First-principles data

Q: What does HSE06 give for hexagonal Rb3Ag3Bi2 [P-6m2, #187]?
A: The calculated band gap is 0.0 eV.

Q: What does GW (G0W0@PBE) give for wurtzite GaP [P6_3mc, #186]?
A: The calculated band gap is 2.0 eV.
Experiment gives GaP (P63mc) a band gap of 2.19 eV (nanostructure, film, 10 K, photoluminescence excitation).

Q: What does PBE give for ferroelectric LiTaO3?
A: The calculated band gap is 3.8 eV.
When it is measured, the optical gap is 4.7 eV (near-stoichiometric ferroelectric LiTaO3, UV-visible-NIR absorption).

Q: What does HSE06 give for monoclinic ScGaAl2N4 [Pm, #6] (uniaxial ε_[010] = +2.25%, ε_⊥ = 0)?
A: The calculated band gap is 4.2 eV.

Task: estimate the PBEsol result for hexagonal SnReS2Se2 [P-6m2, #187].
Answer: calculated band gap 0.0 eV

Task: estimate the PBEsol result for monoclinic Na2TiO3 [C2/c, #15].
Answer: calculated band gap 3.4 eV

Q: What does SCAN give for BaSrTi2O6 [P4/mmm]?
A: The calculated band gap is 2.1 eV.
Experiment gives Ba0.5Sr0.5TiO3 (alloy, Pm-3m) an optical gap of 3.96 eV (film).

Task: estimate the PBE result for Cu3CoSb2 [P4mm] (remark: doubtful).
Answer: calculated band gap 0.0 eV

Q: What does PBEsol give for BaAlSi [P-6m2] (-1.5% biaxial strain in the (0001) plane, other dimensions held)?
A: The calculated band gap is 0.0 eV.

Q: What does GW (G0W0@PBE) give for orthorhombic ordered Sn0.5Si0.5O2 [Cmmm, #65] (pressurized to 8 GPa)?
A: The calculated band gap is 4.3 eV.

Task: estimate the HSE06@PBE result for triclinic Hf4SO7 [P1, #1] (uniaxial ε_[010] = +2%, ε_⊥ = 0).
Answer: calculated band gap 4.7 eV

Task: estimate the WC result for monoclinic Fe3Ni4 [C2/m, #12] (-3% equibiaxial strain in (100)).
Answer: calculated band gap 0.0 eV

Task: estimate the HSE06@PBE result for orthorhombic Ga2AlB2N5 [Imm2, #44] (-2.4% equibiaxial strain in (001)).
Answer: calculated band gap 4.0 eV

Q: What does LDA give for orthorhombic BaCo2CN [Fmmm, #69]?
A: The calculated band gap is 0.0 eV.

Task: estimate the PBE+D3(BJ) result for FeZnAsCl [Cm] (+1.2% biaxial strain in the (001) plane).
Answer: calculated band gap 0.0 eV

Q: What does PBEsol give for rhombohedral YAlGa2N4 [R3m, #160] (at the lattice parameters of YScGa2N4)?
A: The calculated band gap is 0.8 eV.

Task: estimate the PBE result for tetragonal CaIn2Si2 [P4mm, #99] (+2% equibiaxial strain in (001)).
Answer: calculated band gap 0.0 eV

Q: What does PBEsol give for hexagonal TaC [P-62m, #189] (at the lattice parameters of TaN)?
A: The calculated band gap is 0.0 eV.

Q: What does HSE06@PBE give for SnGe2STe2 [Cm] (+2% uniaxial strain along [010])?
A: The calculated band gap is 0.8 eV.

Task: estimate the WC result for C15 TaV2 [Fd-3m, #227].
Answer: calculated band gap 0.0 eV
Measurements on TaV2 (Fd-3m) find a band gap of 0 eV (C-15, a metal, no gap).

Task: estimate the rVV10 result for VMoCl6 [P-31m] (-1% biaxial strain in the (10-10) plane).
Answer: calculated band gap 0.0 eV

Q: What does HSE06 give for orthorhombic Pb4SSeTe2 [Pmm2, #25] (-1.6% equibiaxial strain in (001))?
A: The calculated band gap is 0.8 eV.

Q: What does PBEsol give for pyrite-type CdS2 [Pa-3]?
A: The calculated band gap is 1.1 eV.

Task: estimate the rev-vdW-DF2 result for Sn4PtTe10 [P-3m1] (at 8 GPa).
Answer: calculated band gap 0.0 eV